When OH⁻ attack on Si(OH)3-H in water leading to Si–H cleavage (1 M etchant, 3 more waters treated explicitly, associative channel) is calculated with r2SCAN-D4/SMD//B3LYP-D4 (remark: this method missed its lab check), the ΔG of the reactant complex vs. separated reactants (25 °C) is -14.6 kJ mol⁻¹, the Gibbs energy of activation Δ‡G for TS1 measured from the isolated reactants (formation of the Si-O bond, 25 °C) is 31.6 kJ mol⁻¹, the free energy of intermediate 1 (adduct) at 25 °C with respect to the separated reactants is 10.8 kJ mol⁻¹, the ΔG(isolated reactants → transition state 2) for cleavage of the Si–H bond at 25 °C is 36.3 kJ mol⁻¹, the G(INT2) − G(separated reactants) at 25 °C (bond broken, new group on the center) is -10.3 kJ mol⁻¹ and the TS3 free energy referenced to the free reactants (H transfer, 25 °C) is -10.7 kJ mol⁻¹.
We ran r2SCAN+rVV10 on the reaction H2O(g) + H* → OH* + H2(g) (exchange with a surface group; the molecule's H atom bonds to the surface group's H atom, and the rest of the molecule stays on the surface) at a surface Ga atom on otherwise clean GaN(11-20) (1.14 nm² cell) (remark: charges from the smooth valence density) and found that its net Bader charge of the reacting Ga at the TS is 1.55 e and its net Bader charge of the reacting O at the TS is -1.23 e.
When the W_2 cluster on α-cristobalite SiO2(101) with 4.9 Si-CH3 groups per nm² (most stable configuration found, no reaction with the surface) is calculated with rev-vdW-DF2 (remark: the same calculation in r2SCAN+rVV10 missed its lab check; rests on an intact structure that is metastable against reacting with the surface), the average adatom–adatom binding energy per atom of the cluster, isolated-adatom reference (positive = attractive) is 2.61 eV and the binding energy of one atom to the rest of the adsorbed cluster, relative to an isolated adatom (positive if bound) is 5.22 eV.
We ran r2SCAN+rVV10//rev-vdW-DF2 on the CH3N(CH2)NH2 adsorbate on Ru(0001) (remark: the same calculation in rev-vdW-DF2 missed its lab check) and found that its formation energy relative to CH4(g), NH3(g) and H2(g) is 1.84 eV.
When H interstitial in amorphous In-Ga-O (In:Ga = 1:1) (N = 180 atoms, sample 7) is calculated with DFT (r2SCAN) (remark: a learned potential made the glass; not checked against measurements), the mean energy over all O sites relative to the most stable form found, charge +1 is 1.19 eV and the σ(E) across all O sites at charge +1 is 0.43 eV.
We ran TASK on r2SCAN+rVV10 geometries on the Al(111)/w-Al0.67Sc0.33N(0001)/Al(111) capacitor in short circuit (8 cation planes thick, ordered alloy with zigzag chains of the rarer cation, fcc Al strained to fit the film, abrupt single-domain model, with 1/3 N added for each outermost cation at its top interface, at the bottom electrode) (remark: the same calculation in r2SCAN+rVV10 missed its lab check; an electrode reconstructed; includes any change in the interface's bonding) and found that its ferroelectric modulation of the electron barrier height (polarisation away from minus towards the electrode) is -0.38 eV.
We ran optB88-vdW//rev-vdW-DF2 on the (101) surface of IrSi in Pnma (outer planes as cut: Si/Si/Ir2/Ir at depths of 0.0/0.5/0.7/2.4 Å, axes: 5.6 × 3.3 × 6.3 Å) (remark: not checked against measurements) and found that its workfunction is 5.26 eV. In the lab, IrSi (Pnma) shows a work function of 5.08 eV (photoemission in UHV).
We ran LAK on r2SCAN geometries on scandium-doped R3m InGaZnO4 with a dopant concentration of 3.1×10²¹ cm⁻³ (25% of the indium sites) (crystal with separate Ga and Zn layers, neutral dopants in a periodic supercell, undoped r2SCAN lattice parameters, without SOC) (remark: not checked against measurements) and found that its impurity scattering potential for electrons (rms matrix element times cell volume) at q = 1.12 Å⁻¹ and 2.69 eV from the conduction band edge is 9 eV Å³.
We ran B3LYP-D4/C-PCM on the second transition state in the aqueous cleavage of the Ga-As bond of Ga(OH)2(H2O)-AsH2 (a cluster model of GaAs) by OH⁻ (6 further explicit waters, etchant at 1 mol/L, hydrolysis; at this point: H transfer) and found that its Ga–As distance to the leaving group is 4.071 Å and its modulus of the imaginary frequency ωi is 1135 1/cm.
When a pseudomorphic Nb overlayer on V(100) is calculated with DFT (PBEsol) (remark: the same calculation in r2SCAN+rVV10 missed its lab check on wetting; a layer relaxed to another structure in this method), the ΔE_bury per atom (first ML beneath one substrate layer) is 0.63 eV.
When the pre-reactive complex for gas-phase ligand exchange between PtCl2(CO)2 and Al(CH3)3 to form Pt(CH3)Cl(CO)2 and Al(CH3)2Cl (S = 0) is calculated with ωB97X-D3(BJ), the entropy relative to the separated reactants at 298 K and 1 bar is -169.6 J/(mol K) and the net charge of the first reactant fragment from Hirshfeld population analysis is 0.33 e.
When ethanol adsorbed on Cu2O(100) with 5.6 bridging OH per nm² (a model of copper's native oxide) (1.43 nm² cell, gas at 10 Pa) is calculated with transition-state theory on HSE06-D3(BJ)//r2SCAN+rVV10 (remark: not checked against measurements), the lg θeq for molecular adsorption at 250 °C, with no reactions considered is -5.9.